First-principles data

According to LDA, PtMn (space group P4/mmm) (remark: doubtful: the run may have ended in a false, metastable or unconverged electronic or spin state) has a DOS within ~0.4 eV of E_F of 0.775 states/eV per atom and a max. atomic spin moment m_s of 3.055 μ_B. In experiments on it, the ordered moment is 4.3 μB (powder, for Mn, 295 K, neutron diffraction).
According to r2SCAN, C2Cr3 (space group Pnma) has a DOS within ~0.4 eV of E_F of 0.665 states/eV per atom.